DFT results

| Compound | Functional | Volume per atom [Å^3/atom] | experimental value |
|---|---|---|---|
| B2 YMg | revTPSS | 27.1 | volume 27.65 Å³/atom (diffraction) |